DFT results

- CoF2 (space group P4_2/mnm, tetragonal), (001) plane strained biaxially by +0.8%: PBEsol net spin moment 1.00 μ_B/atom
- LaFeIn2 (space group Cmmm): revPBE net spin moment 0.61 μ_B/atom
- Sc2VC4 (space group Ibam, orthorhombic): PBE net spin moment 0.06 μ_B/atom
- B2 NiMn (space group Pm-3m): PBEsol net spin moment 2.15 μ_B/atom
- Li4MnCo3O8 (space group P2/m, monoclinic): optB86b-vdW+U (remark: doubtful: the run may have ended in a false, metastable or unconverged electronic or spin state) net spin moment 0.87 μ_B/atom
- Cs3RbFe2O5 (space group C2/c, monoclinic): PBE+U net spin moment 0.00 μ_B/atom
- dhcp Co: PW91 net spin moment 1.64 μ_B/atom [measured: Co (fcc, Fm-3m): saturation moment per atom = 1.75 μB (0 K)]
- Ru4RhCo3 (space group Pmm2, orthorhombic), (001) plane strained biaxially by +1%: PBEsol (remark: doubtful) net spin moment 0.34 μ_B/atom
- AlMoCo6 (space group P-6m2, hexagonal): PBE net spin moment 0.61 μ_B/atom
- Fe4O3S3 (space group R32), at 5 GPa: PBEsol (remark: not the ground state) net spin moment 0.40 μ_B/atom
- MgMnTe2 (space group P-4m2): revPBE (remark: not the ground state) net spin moment 1.25 μ_B/atom
- RuFeCTe (space group Pmn2_1, orthorhombic): HSE06 (remark: not the ground state) net spin moment 0.59 μ_B/atom
- FePdCo2 (space group I4/mmm, tetragonal): LDA net spin moment 1.58 μ_B/atom
- CrZrHfN3 (space group I4mm, tetragonal): PBE net spin moment 0.41 μ_B/atom
- Rb2NiSi2O6 (space group C2221): r2SCAN net spin moment 0.18 μ_B/atom
- YCoS3 (space group Pm-3m, cubic): PBE (remark: doubtful) net spin moment 0.08 μ_B/atom
- FeCo7 (space group P4/mmm, tetragonal): PBE net spin moment 1.73 μ_B/atom
- NaMnGeO4 (space group Cmcm, orthorhombic): PBE+U net spin moment 0.57 μ_B/atom
- Cr2AlTaSe6 (space group R3, rhombohedral): LDA net spin moment 0.43 μ_B/atom
- RuCo2 (space group Amm2, orthorhombic): MS2 (remark: doubtful: the cell isn't fully relaxed) net spin moment 1.16 μ_B/atom
- HfVO4 (space group Pmn2_1, orthorhombic): LAK net spin moment 0.17 μ_B/atom
- Fe3CoPdNi (space group P4mm, tetragonal): PBE net spin moment 1.88 μ_B/atom
- NbMoO5 (space group Amm2, orthorhombic), +2% biaxial strain parallel to (010), zero out-of-plane strain: PBEsol (remark: doubtful) net spin moment 0.08 μ_B/atom
- Cs2MnTe2 (space group Ibam, orthorhombic), uniaxially strained by -4.5% along [010], zero transverse strain: PBEsol net spin moment 1.00 μ_B/atom
- MnFeCo6 (space group P4/mmm, tetragonal): PBEsol net spin moment 1.20 μ_B/atom
- MnZnPI (space group Cm, monoclinic), (010) plane strained biaxially by +0.75%: PBE net spin moment 0.00 μ_B/atom
- L10 NiFe (space group P4/mmm), +1.6% uniaxial strain along [001]: r2SCAN+rVV10 net spin moment 1.75 μ_B/atom [measured: unstrained Fe0.5Ni0.5 (alloy, Fm-3m): saturation moment per atom = 1.69 μB (experimental value quoted from Swartzendruber et al.)]
- Co2RuAl (space group Fm-3m, cubic): PBE net spin moment 1.07 μ_B/atom
- TiNiCuAl (space group P4mm, tetragonal): PBE net spin moment 0.16 μ_B/atom
- FePd2Pt (space group Pmmm, orthorhombic), +1.6% [010] uniaxial strain: LAK net spin moment 1.05 μ_B/atom
- MnCuTe2 (space group P-3m1, trigonal), shear strain of +4.5% between the [11-20] and [0001] directions: PBEsol net spin moment 0.99 μ_B/atom
- Hf3VS8 (space group P2/m, monoclinic): LDA net spin moment 0.08 μ_B/atom